{"compound": "CaPb2Te3", "space_group": "Immm, #71", "method": "HSE06 hybrid DFT", "theoretical band gap [eV]": 1.63}
{"compound": "Ca6Sn2O", "space_group": "P-3m1", "method": "HSE06 hybrid DFT", "theoretical band gap [eV]": 0.40}
{"compound": "La2Au2AlInGa4", "space_group": "Pmm2, #25", "system": "(1,1) superlattice", "method": "HSE06 hybrid DFT", "theoretical band gap [eV]": 0.00}
{"compound": "orthorhombic TiNiSi", "space_group": "Pnma, #62", "method": "HSE06 hybrid DFT", "theoretical band gap [eV]": 0.00}
{"compound": "TlAgS", "space_group": "P4/nmm, #129", "method": "M06-2X", "theoretical band gap [eV]": 3.74}
{"compound": "Cd4SSeTe2", "space_group": "I-4, #82", "method": "HSE06 hybrid DFT", "theoretical band gap [eV]": 1.50}
{"compound": "MgCo2Zn3Sn2", "space_group": "P3m1", "method": "r2SCAN meta-GGA", "theoretical band gap [eV]": 0.00}
{"compound": "Gd2MoO2", "space_group": "I4/mmm", "method": "HSE06 hybrid DFT", "theoretical band gap [eV]": 0.00}
{"compound": "Ba2BiSbO6", "space_group": "Cm, #8", "system": "(2,2) superlattice", "method": "r2SCAN meta-GGA", "theoretical band gap [eV]": 0.82}
{"compound": "Nb4Pt", "space_group": "R-3m, #166", "method": "r2SCAN meta-GGA", "theoretical band gap [eV]": 0.00}
{"compound": "Po3P2", "space_group": "R-3m, #166", "method": "rev-vdW-DF2", "theoretical band gap [eV]": 0.00}
{"compound": "ZrScAl", "space_group": "P3m1, #156", "system": "(4,4) superlattice", "method": "r2SCAN meta-GGA", "theoretical band gap [eV]": 0.00}
{"compound": "Th2SnPbS6", "space_group": "Pm", "system": "1 + 1 superlattice", "method": "DD-r2SCANH", "theoretical band gap [eV]": 1.83}
{"compound": "Pb2CdHgS3Se", "space_group": "R3m, #160", "system": "(1,1) superlattice", "method": "MS1", "theoretical band gap [eV]": 0.46}
{"compound": "Cr2Mn3Al", "space_group": "P4/mmm, #123", "method": "HSE06 hybrid DFT", "theoretical band gap [eV]": 0.00}
{"compound": "CrMoGe2O4", "space_group": "R-3m", "system": "1 + 1 superlattice", "method": "BEEF-vdW", "theoretical band gap [eV]": 0.00}
{"compound": "InSb2Se", "system": "freestanding sheet, parallel bilayer, Sb-on-Sb stacking", "method": "DFT-LDA", "theoretical band gap [eV]": 0.00}
{"compound": "Sc2Ir4SnGe", "space_group": "P4/mmm, #123", "system": "(1,1) superlattice", "method": "GGA-PBEsol", "theoretical band gap [eV]": 0.00}
{"compound": "NaPoSeS", "space_group": "I-4m2, #119", "system": "(1,1) superlattice", "method": "HSE06 hybrid DFT", "theoretical band gap [eV]": 0.00}
{"compound": "MgMnSe2", "space_group": "P4/mmm", "system": "3 + 3 superlattice", "method": "HSE06 hybrid DFT", "remark": "not the ground state", "theoretical band gap [eV]": 1.23}
{"compound": "delafossite CuGaO2", "space_group": "R-3m, #166", "experimental value": "band gap = 2.55 eV (powder, optical absorption)", "method": "RS-DDH", "theoretical band gap [eV]": 2.60}
{"compound": "Pt5Ru", "space_group": "Cmmm, #65", "method": "GGA-PBEsol", "theoretical band gap [eV]": 0.00}
{"compound": "W2RuAg", "space_group": "P4/mmm, #123", "method": "SCAN", "theoretical band gap [eV]": 0.00}
{"compound": "MgAu2Ga", "space_group": "P6_3/mmc, #194", "method": "optB88-vdW", "theoretical band gap [eV]": 0.00}
{"compound": "Cu3FeSe2S2", "space_group": "Cmm2, #35", "system": "(1,1) superlattice", "method": "r2SCAN meta-GGA", "theoretical band gap [eV]": 0.00}
{"compound": "Al2S2Te", "space_group": "I41md", "method": "r2SCAN meta-GGA", "theoretical band gap [eV]": 3.10}
{"compound": "AgInSeS", "space_group": "Pc", "system": "2 + 2 superlattice", "method": "GGA-PBEsol", "theoretical band gap [eV]": 0.00}
{"compound": "CoNiSi2", "space_group": "P2_1/m, #11", "system": "(1,1) superlattice", "method": "HSE06 hybrid DFT", "theoretical band gap [eV]": 0.00}
{"compound": "BaZnSbF", "space_group": "P4/nmm, #129", "method": "vdW-DF-C09", "theoretical band gap [eV]": 0.00}
{"compound": "GaTeSiAs", "system": "freestanding sheet, parallel bilayer, Te-on-Te stacking", "method": "BEEF-vdW", "theoretical band gap [eV]": 0.87}
{"compound": "AlB2-type VB2", "space_group": "P6/mmm", "experimental value": "band gap = 0 eV (a metal, no gap)", "method": "DFT-LDA", "theoretical band gap [eV]": 0.00}
{"compound": "EuAgAs", "space_group": "P6_3/mmc, #194", "method": "SOGGA11", "theoretical band gap [eV]": 0.00}